DFT results

DFT (PBEsol) gives ScCo2 (space group Fd-3m) (same cell size and shape as UCo2) (remark: without LO-TO splitting) a highest optical phonon frequency at Γ of 320 1/cm.

SevenNet-l3i5 (machine-learned potential) predicts that Sn2GeC5 (space group Imm2) (remark: doubtful: it relaxed to a cell whose proportions differ from the given one's by over 8%) has a formation energy per atom of 1.0 eV per atom.

HSEsol predicts that IrCo2PdGa4 (space group C2/m) (R-3m-ordered) has a density of states within about 0.4 eV of the Fermi energy of 0.246 states/eV per atom, a spin polarization near EF of -2.25 % and a highest spin magnetic moment among all atomic sites of 1.615 μB.

DFT (r2SCAN) predicts that Hf3Ta2NbN6 (space group P3m1) has a formation energy per atom of -1.6 eV per atom.

rev-vdW-DF2 predicts that C6H13ClN2 (space group Cmc2_1) has a mean atomic volume of 8 Å³/atom. Measurements on C6H13ClN2 (Cmc21) find a volume of 8.63 Å³/atom (295 K, diffraction).

DFT (PBEsol) predicts that RuAu6Al (space group P4/mmm) has a magnetic moment of 0.0 μ_B/atom.

DFT (r2SCAN) gives Ba2In7Sn (space group P-4m2) (-1.5% uniaxial strain along [110]) a lattice constant a of 5.051 Å, a lattice constant c of 11.93 Å, a ρ of 6.532 g cm⁻³, a ⟨dNN⟩ of 3.083 Å, a shortest center-to-vertex distance in the Sn coordination polyhedron of 2.975 Å and a first-shell Sn bond distance (max.) of 2.975 Å.

DFT (r2SCAN) gives tetragonal copper nitroprusside (FeCuC5N6O) (-0.8% equibiaxial strain in (110)) a magnetic moment of 0.1 μ_B/atom.

PET-OMAD-S (machine-learned potential) gives W3Mo5 (space group Imm2) a lowest zone-centre optic mode frequency (negative when imaginary) of 98.76 1/cm.

rVV10 predicts that NbVS4 (space group C2/m) has a mean atomic volume of 19 Å³/atom.

SevenNet-l3i5 (machine-learned potential) gives Cd7HgS7Se (space group R3m) a mean atomic volume of 27 Å³/atom.

DFT (PBEsol) gives calcium-ferrite-type CaGa2O4 (space group Pnma) an electron effective mass of 0.29 m0.

DFT (LDA) gives Na2HF (space group P4/mmm) a theoretical direct gap Eg,dir of 4.590 eV.

hybrid DFT (HSE06) predicts that rutile VO2 (+2.4% uniaxial deformation along [110]) has a highest spin magnetic moment among all atomic sites of 1.028 μB.

LDA+U gives RbMnCl3 (space group P4/mbm) (spins up-up-down) a highest spin magnetic moment among all atomic sites of 4.566 μB and a relative total energy (ferromagnetic start = 0) of -14.76 meV per Mn atom. As measured, RbMnCl3 (phase not stated) has an ordered moment of 4.2 μB (for Mn, 4.2 K, from (102) magnetic line, neutron diffraction).

DFT (r2SCAN) predicts that LaPd4Al3 (space group C2/m) (-2% equibiaxial strain in (0001)) has a lattice constant a of 7.278 Å, a b lattice parameter of 4.202 Å, a lattice constant c of 9.397 Å, a ρ of 7.719 g cm⁻³, a ⟨dNN⟩ of 2.608 Å and a shortest center-to-vertex distance in the La coordination polyhedron of 3.142 Å.

PET-OMat-S (machine-learned potential) predicts that Cr2C (space group Pnnm) has a formation energy per atom of -0.1 eV per atom.

optB88-vdW predicts that Pd5Zn4Al (space group P4/mmm) has a density of states within about 0.2 eV of the Fermi energy of 0.336 states/eV per atom.

hybrid DFT (HSE06) gives LiLuCl4 (space group I4_1/a) a theoretical electronic band gap of 6.2 eV.

Stillinger-Weber (force field) predicts that Zn4S2SeTe (space group P3m1) (-1% uniaxial deformation along [0001]) has a strain-induced change in total energy of 0.730 meV/atom and a longitudinal stress in uniaxial tension (+) or compression (−) of -1.020 GPa.

DFT (PBEsol) gives Cd2SnPbPAs3 (space group P1) (+1% equibiaxial strain in (001)) a lattice constant a of 6.129 Å, a b lattice parameter of 6.170 Å, a lattice constant c of 7.367 Å, a ρ of 5.935 g cm⁻³, a ⟨dNN⟩ of 2.590 Å and a shortest center-to-vertex distance in the Sn coordination polyhedron of 2.541 Å.

DFT (PBEsol) predicts that CsRbAs2O5 (space group P1) (remark: doubtful) has a direction-averaged hole mass mh (harmonic mean) of 3.708 m0.

DFT (r2SCAN) gives In5AlP5Sb (space group Pmm2) (+2% uniaxial strain along [100], other dimensions held) (remark: doubtful) a direction-averaged hole mass mh (harmonic mean) of 0.174 m0.

evGW0@PBEsol predicts that SiO2 (space group C2/m) has a theoretical direct gap Eg,dir of 9.022 eV. Experiment gives SiO2 (P42/mnm) an optical gap of 8.75 eV (single crystal, 290 K, optical absorption threshold).

DFT (LDA) gives Al (space group Im-3m) a mean atomic volume of 16 Å³/atom. In the lab, Al (Fm-3m) shows a volume of 16.41 Å³/atom (diffraction).

LAK predicts that BaPdBiO6 (space group P312) (remark: doubtful: it includes the strain energy of another functional's geometry) has a formation energy per atom of -1.2 eV per atom.

DFT (r2SCAN) gives Ti2BiSb3 (space group Fmm2) (under biaxial strain of +1% in the (001) plane, other dimensions fixed) a theoretical electronic band gap of 0.0 eV.

DFT (PBEsol) predicts that CsRbH2Cl4 (space group I422) has a mean atomic volume of 27 Å³/atom.

GAM predicts that Ca2CrAs3 (space group P-1) (remark: doubtful: it relaxed to a cell whose proportions differ from the given one's by over 8%) has a density of states within about 0.4 eV of the Fermi energy of 0.535 states/eV per atom.

hybrid DFT (HSE06) gives Ga2STe2 (space group Imm2) (-1.5% equibiaxial strain in (100)) a theoretical direct gap Eg,dir of 2.292 eV, a strain-induced change in total energy of 3.418 meV/atom and a mean in-plane stress σ∥ (positive = tensile) of -1.138 GPa.

DFT (r2SCAN) gives AgAu3In (space group C2/c) (remark: without LO-TO splitting) a highest optical phonon frequency at Γ of 152 1/cm.

PET-MAD-S 1.6 (machine-learned potential) predicts that Au8Ag3 (space group C2/m) (-3% equibiaxial strain in (001)) has a strain-induced change in total energy of 9.831 meV/atom and a mean in-plane stress σ∥ (positive = tensile) of -3.031 GPa.